Computed values

monoclinic Ag2BaS2Se2Si (C2, monoclinic) by r2SCAN+rVV10 -> elastic stiffness C46 -0.5 GPa
orthorhombic Al4Ga4La3 (Immm, orthorhombic) by r²SCAN -> average interband ε₂ between 800 and 2500 nm 35
RbAgBeBr4 (P21/m) by r2SCAN+rVV10 -> formation energy -1.20 eV atom⁻¹
Rh2NbIn (P4/mmm) by r²SCAN -> 4d-projected electron count per Rh site in the occupied bands 8.3, mean energy of the filled rhodium 4d states measured from the Fermi level -2.75 eV, 4d-projected electron count per Nb site in the occupied bands 4.0, mean energy of the filled niobium 4d states measured from the Fermi level -2.60 eV, 5s-projected electron count per In site in the occupied bands 1.0, mean energy of the filled indium 5s states measured from the Fermi level -6.76 eV
monoclinic Au2Pd2Zn7 (C2/m, monoclinic) by r²SCAN -> mean Pd Bader volume 18.2 Å^3, mean Au Bader volume 21.5 Å^3, mean Zn Bader volume 13.1 Å^3
cubic Os4Zr11 (Fm-3m, cubic) by r²SCAN -> Zr–Os nearest-neighbor distance 2.69 Å
monoclinic Ca2InMg3Pt2 (Cm, monoclinic) by r²SCAN -> G-modulus 27.1 GPa, Young's modulus E 70.2 GPa, Poisson's ratio (μ) 0.30, ρ 6.05 g/cm^3, bulk modulus −V(∂P/∂V) 56.6 GPa, universal anisotropy index A^U 0.52
monoclinic Nb5S20V3 (Cm, monoclinic) by r2SCAN+rVV10 -> N_4d(E_F) of Nb in states/(eV·Nb atom) 0.23, N_3d(E_F) of V in states/(eV·V atom) 0.12, N_3p(E_F) of S in states/(eV·S atom) 0.035
MoTe2 (P63mc) by r2SCAN+rVV10 -> bulk modulus K 38 GPa; vs lab value: MoTe2 (P63/mmc): bulk modulus 39.4 GPa (by x-ray diffraction under pressure, on a powder)
monoclinic Br3CeI (C2/m, monoclinic) by HSE -> calculated minimum vertical gap between the valence and conduction bands 1.65 eV, calculated electronic band gap E_g with SOC included 1.37 eV, calculated direct band gap with SOC 1.37 eV
Y3Co7Ni2 (R-3m) by r2SCAN + spin-orbit coupling -> MAE per unit volume 1.99 MJ/m³, magnetic anisotropy energy (MAE) 0.31 meV per magnetic atom, μ₀H_K 7.5 T, κ (magnetic hardness) 2.36, upper bound on (BH)_max 90 kJ/m³, spin magnetization μ₀M 0.67 T
V4CrCo (P4/mmm) by r²SCAN -> ε_2 at 0.5 eV excluding the intraband (Drude) term 74, ε_2 at 0.75 eV excluding the intraband (Drude) term 50, ε_2 at 1 eV excluding the intraband (Drude) term 33, ε_2 at 1.25 eV excluding the intraband (Drude) term 36, ε_2 at 1.5 eV excluding the intraband (Drude) term 37, ε_2 at 2 eV excluding the intraband (Drude) term 29